Computed values

- PdPtGeSi (Pm), 1 + 1 superlattice: r²SCAN N(E) within ~0.4 eV of EF 0.254 states/eV per atom
- SnGeSi6 (P3m1), m/n superlattice, m = 3, n = 3: LDA N(E) within ~0.4 eV of EF 0.117 states/eV per atom
- Si6GeCSn4 (P-4m2), m/n superlattice, m = 1, n = 1: PBE+D2 N(E) within ~0.4 eV of EF 0.215 states/eV per atom
- D0a Ni3Mo: GGA-PBEsol N(E) within ~0.4 eV of EF 0.793 states/eV per atom
- TaVNb2As2P2 (Pmn21), 2 + 2 superlattice: PW91 N(E) within ~0.4 eV of EF 0.314 states/eV per atom
- MoZrN2 (P-6m2): GGA-PBE N(E) within ~0.4 eV of EF 0.290 states/eV per atom
- W2ZrHfN4 (P-6m2), m/n superlattice, m = 1, n = 1: revPBE N(E) within ~0.4 eV of EF 0.187 states/eV per atom
- PtSTe (P3m1): PBE+D3(BJ) N(E) within ~0.4 eV of EF 0.271 states/eV per atom
- RuTiSrBaO6 (P4/mmm), m/n superlattice, m = 2, n = 2: GGA-PBE (remark: doubtful) N(E) within ~0.4 eV of EF 0.335 states/eV per atom
- iridium: BLYP N(E) within ~0.4 eV of EF 1.000 states/eV per atom, orientationally averaged unscreened plasma frequency 10.54 eV, ρ × λ (directional average) 3.679 10⁻¹⁶ Ω m² [expt.: Ir (Fm-3m): product of resistivity and mean free path 3.8 10⁻¹⁶ Ω m² (film, 295 K, by Fuchs' model, Fuchs-Sondheimer fit of resistivity against thickness)]
- alpha-zirconium: SCAN N(E) within ~0.4 eV of EF 0.957 states/eV per atom
- tin monophosphide (P-3m1): GGA-PBE N(E) within ~0.4 eV of EF 0.221 states/eV per atom
- TaSSe (P-6m2): PBE+D3(BJ) (remark: doubtful) N(E) within ~0.4 eV of EF 0.639 states/eV per atom
- TaZrSi2 (Pmn21): AM05 N(E) within ~0.4 eV of EF 0.449 states/eV per atom
- MoHfN2 (P-6m2): GGA-PBE N(E) within ~0.4 eV of EF 0.290 states/eV per atom
- NbTaZrHfS8 (Pm), m/n superlattice, m = 2, n = 2: LDA N(E) within ~0.4 eV of EF 0.373 states/eV per atom